First-principles data

Crystal, Space group, Case, Theory, Remark, Result, experimental value
In5IrZr, No. 123, -, r2SCAN-L, -, DOS within ~0.4 eV of EF 0.435 states/eV per atom, -
Ga2AuPt, No. 164, "point defect Ag_Au, substituted fraction x = 1/9", r2SCAN, -, DOS within ~0.4 eV of EF 0.346 states/eV per atom, -
GeBi4Te7, No. 164, "point defect Mo_Ge, substituted fraction x = 1/4", PBEsol, doubtful: it includes the strain energy of another functional's geometry, ΔE_sub 2.08 eV, -
Al3Ni2Rh, No. 123, "point defect Ag_Ni, substituted fraction x = 1/8", HSE06, -, DOS within ~0.4 eV of EF 0.249 states/eV per atom, -
NiGe, P6/mmm, -, TASK, -, calculated energy band gap 0.00 eV, -
Ca2SrAs2P, No. 38, -, r2SCAN, -, Ca3As2P–Sr3As2P mixing energy (P-62m endmembers as reference) 11.07 meV/atom, -
(100) In2La4O surface, No. 139, slab thickness = 7.3 Å, HSE03, -, work function φ 2.68 eV, -
L21 AlCo2Ta, -, -, LDA, -, magnetic moment per atom 0.36 μB/atom, saturation moment per atom = 0.375 μB
(10-10) Ga2MnMg6 surface, No. 189, slab thickness = 6.9 Å, MS1, not the ground state; doubtful: it includes the strain energy of another functional's geometry, surface energy σ 0.76 J/m², -
Ta5As2P3, No. 187, "point defect Sb_P (site 2 of 2), substituted fraction x = 1/9", PBEsol, -, DOS within ~0.4 eV of EF 0.189 states/eV per atom, -
Sc2SeS, No. 194, "point defect Cl_Se, substituted fraction x = 1/8", PET-MAD-S 1.6 (machine-learned potential), -, ΔE_sub 0.70 eV, -
TiSTe, P2/m, -, r2SCAN+D3(BJ), -, mean interlayer distance 6.431 angstrom, -
SrSiO3, Pm-3m, "Cd substituting for Si, 1 in 8", r2SCANh, -, calculated largest eigenvalue gap in the neighborhood of the Fermi level 2.256 eV; calculated HOMO-LUMO gap 1.621 eV; net spin magnetisation per cell 2 μB; largest local magnetic moment (spin contribution) 0.465 μB, -
CaMoO4, I41/amd, "neutral O vacancy, 48-atom cell", DD-RSH-CAM, -, calculated HOMO-LUMO gap 3.937 eV, -
MnRh2Ga, Fm-3m, "(110) surface, 4.2 Å film", HSE06, -, work function φ 4.59 eV, -
Cu2LaMg, -, "(10-10)-oriented slab, approximately 8 Å thick, with Co on the outermost Cu sites", LDA, -, DOS within ~0.2 eV of EF 0.862 states/eV per atom; spin polarization around the Fermi energy -8.89 %; largest local magnetic moment (spin contribution) 0.495 μB, -
(10-10) Co2CdF6 surface, No. 162, slab thickness = 17.9 Å, r2SCAN, "doubtful: the cells may be in different spin or electronic states, so their differences needn't come from the stated change", ionization potential (IP) 5.09 eV, -
Sc5Ru4Pt, P4/mmm, "(101) surface, 9.4 Å film", r2SCAN, -, avg. NN distance rNN 2.660 angstrom; extent of the slab's atomic coordinates along the surface normal 8.673 angstrom; shortest interatomic distance 2.586 angstrom, -
LaRu2Sb2, -, "(101) film, about 8 Å thick (on the ordered crystal's own axes), with P for the outermost Sb", MS0, -, work function φ 4.36 eV, -
Mo6Nb, No. 148, -, PET-OMat-S (machine-learned potential), -, volume 16.1 Å³/atom, -
Ca4IrO6, R-3c, "Cd substituting for Ir, 1 in 4", PBEsol, -, ΔE_sub 0.94 eV, -
CuInS2 (copper indium sulfide), No. 160, "(11-20) surface plane, slab thickness = 5.8 Å", PET-MAD-S 1.6+D3(BJ) (machine-learned potential), -, surface energy σ 0.62 J/m², -
(10-11) A-type lanthana surface, -, slab thickness = 11.8 Å, r2SCAN, -, electron affinity 0.85 eV, La2O3 (P-3m1): electron affinity = 1.9 eV
GaAg14Ge, No. 38, "point defect V_Ag^× (site 7 of 7), vs. pure elements, 32 atoms/cell", r2SCAN, -, defect formation enthalpy ΔHf 0.73 eV, -